{"formula": "GaIn₃Se₂S₂", "sg": "P3m1, #156", "case": "biaxial ε_∥ = -3%, (0001) plane", "xc": "PET-OMat-S+D3(BJ) (machine-learned potential)", "remark": "without LO-TO splitting", "highest optical phonon frequency at Γ [1/cm]": 312}
{"formula": "WSiGe", "sg": "P3₂12, #153", "xc": "r2SCAN meta-GGA", "remark": "without LO-TO splitting", "highest optical phonon frequency at Γ [1/cm]": 361}
{"formula": "Al₃Co", "sg": "P4/mmm, #123", "case": "+2.4% strain along [100], no Poisson relaxation", "xc": "DFT (PBE)", "remark": "without LO-TO splitting", "highest optical phonon frequency at Γ [1/cm]": 295}
{"formula": "MoCaPb₂O₆", "sg": "Fm3̄m, #225", "xc": "PET-OMAD-S (machine-learned potential)", "remark": "without LO-TO splitting", "highest optical phonon frequency at Γ [1/cm]": 824}
{"formula": "half-Heusler titanium cobalt antimonide", "case": "P = 6 GPa", "observed": "TiCoSb (half-Heusler, F-43m) at ambient pressure: highest zone-centre phonon = 264 cm⁻¹ (300 K, Raman spectroscopy)", "xc": "MACE-MPA-0 (machine-learned potential)", "remark": "without LO-TO splitting", "highest optical phonon frequency at Γ [1/cm]": 247}
{"formula": "MoSeTe", "sg": "P6̄m2, #187", "xc": "optB88-vdW", "remark": "without LO-TO splitting", "highest optical phonon frequency at Γ [1/cm]": 321}
{"formula": "CuAl", "sg": "P4/mmm", "xc": "PBE+rVV10L", "remark": "without LO-TO splitting", "highest optical phonon frequency at Γ [1/cm]": 255}
{"formula": "Al₂YLaO₆", "sg": "P3̄m1, #164", "xc": "MACE-MPA-0 (machine-learned potential)", "remark": "without LO-TO splitting", "highest optical phonon frequency at Γ [1/cm]": 840}